formula	space group	system	observed	functional	mean atomic volume [Å³/atom]
ordered Hg₀.₅Zn₀.₅Te	R3m	-	-	r2SCAN	32.0
BAlN₂	Cm	-	-	SevenNet-0 (machine-learned potential)	8.2
Ru₂PbSrO₆	P4/mmm	-	-	PBE	12.6
Sc₂GeHfO₇	Cm	biaxially strained by -1% in the (001) plane	-	PET-MAD-S 1.6 (machine-learned potential)	13.3
trigonal tellurium	-	-	volume = 33.77 Å³/atom (diffraction)	PBE	34.5
titanium(III) nitride (TiN)	P6₃/mmc	uniaxial [112̄0] strain of -2%	unstrained TiN (Fm-3m): volume = 9.51 Å³/atom (diffraction)	GFN1-xTB (tight binding)	9.7
ordered Zr₀.₂₅Ti₀.₇₅O₂	P4̄m2	12 GPa	-	MACE-MPA-0 (machine-learned potential)	11.8
ZrBa₂Te₄	I4/mmm	-	-	PBEsol	37.4
ordered Sn₀.₅Si₀.₅O₂	F4̄3m	-	-	MACE-MPA-0+D3(BJ) (machine-learned potential)	22.8
MnIr	C2/m	biaxially strained by -1.5% in the (001) plane	unstrained MnIr (P4/mmm): volume = 13.53 Å³/atom (diffraction)	PET-OMat-S (machine-learned potential)	13.0
Ti₂PbBaO₆	Amm2	biaxially strained by -1.5% in the (001) plane	-	PBEsol	12.3
Hf3ZrO8	Amm2	-	-	BLYP	11.8
ordered PbS₀.₅Se₀.₅	R3̄m	biaxially strained by +1% in the (0001) plane	-	r2SCAN	28.3
V₂MnCoO₇	C2	-	-	PBEsol	11.7
Zr₂PbSrO₆	Pmm2	-	-	PBE	14.7
NaI	Fm-3m	at 0.5 GPa	NaI (Fm-3m) at ambient pressure: volume = 33.90 Å³/atom (diffraction)	SevenNet-l3i5 (machine-learned potential)	33.8
Sn7Ge2Si7	P3m1	at 2 GPa	-	r2SCAN	25.7
cubic strontium titanium trioxide	-	biaxially strained by -1.6% in the (001) plane	unstrained SrTiO3 (Pm-3m): volume = 11.85 Å³/atom (diffraction)	PET-OMat-S (machine-learned potential)	12.0
Nb3Ta3PtAl	R3	-	-	PET-OMAD-S (machine-learned potential)	16.9
rocksalt lanthanum monophosphide	Fm3̄m	biaxially strained by +3% in the (001) plane	unstrained LaP (Fm-3m): volume = 27.34 Å³/atom (diffraction)	PET-OMAD-S (machine-learned potential)	28.3
Y2GaIn2As	Amm2	-	-	CHGNet 0.3.0 (machine-learned potential)	24.1
body-centered cubic elemental lithium	-	-	volume = 21.61 Å³/atom (293 K, diffraction)	optB88-vdW	20.2
Pd₄YB	P6/mmm	-	-	PBEsol	15.5
SiWO₄	Cmmm	-	-	RPBE	9.8
ordered TiSi₀.₅Ge₀.₅	Pmmm	biaxially strained by -0.5% in the (001) plane	-	PET-OMat-S (machine-learned potential)	15.4
cubic caesium lead bromide	-	-	volume = 40.45 Å³/atom (diffraction)	PBEsol	40.4
orthorhombic OsB2	Pmmn	at 8 GPa	OsB2 (Pmmn) at ambient pressure: volume = 9.14 Å³/atom (diffraction)	SevenNet-0 (machine-learned potential)	9.1
ordered In₀.₆Ga₀.₄P₀.₆As₀.₄	Imm2	biaxially strained by -0.75% in the (010) plane	-	SevenNet-0 (machine-learned potential)	25.0
AlB₃N₃Sb	Pmm2	-	-	PBE+D3(BJ)	12.4
ordered Ba₀.₅Sr₀.₅TiO₃	Pm	biaxially strained by -0.8% in the (100) plane	-	PET-OMAD-S (machine-learned potential)	12.2
ordered PdNiGe₀.₅Si₁.₅	Pm	-	-	MACE-MPA-0 (machine-learned potential)	13.8
Fe2CoPd	Cmmm	-1% biaxial strain in the (010) plane	-	PBEsol	12.0